Compound & Space group & Case & Method & Remark & Result & experimental value \\
\hline
cadmium zirconate & R-3, no. 148 & - & PET-OMAD-S (machine-learned potential) & - & Voigt–Reuss–Hill shear modulus 44.45 GPa; Hill-averaged Young's modulus 121.0 GPa; second-order elastic constant C$_{11}$ 257.9 GPa; second-order elastic constant C$_{12}$ 160.4 GPa; second-order elastic constant C$_{13}$ 89.37 GPa; second-order elastic constant C$_{33}$ 172.2 GPa & - \\
B2 HfRu & Pm-3m & on the lattice of LuRu & r²SCAN & - & N(E) within ~0.2 eV of E$_F$ 0.166 states/eV per atom; average band velocity magnitude at E$_F$ 5.827 10⁵ m/s & - \\
K2Te & Fm-3m & -1% uniaxial strain along [001] & r²SCAN & - & m$_e$* 0.32 m_0 & - \\
Nb3Ir & Pm-3n & - & PBEsol & - & cell volume per atom 17 Å³ per atom & volume 16.92 Å³/atom (diffraction) \\
Cd1 S2 Zn1 & R3m, no. 160 & - & HSE06@PBE & - & calculated E$_g$ 2.4 eV & - \\
CsCl-type PdIn & - & - & PBEsol & - & second-order elastic constant C$_{44}$ 56.18 GPa; VRH Poisson's ratio 0.386; v$_L$ (polycrystal) 4.106 km/s; transverse elastic wave velocity in the polycrystal 1.768 km/s; Debye temperature Θ$_D$ from the average sound velocity 230.6 K & - \\
delafossite ScCuO2 & R-3m & +3% biaxial strain in the (10-10) plane & TASK & doubtful & m$_e$* 0.77 m_0 & - \\
FeSi-type osmium monosilicide & - & - & HSEsol & - & calculated E$_g$ 1.1 eV & band gap 0.34 eV (direct) \\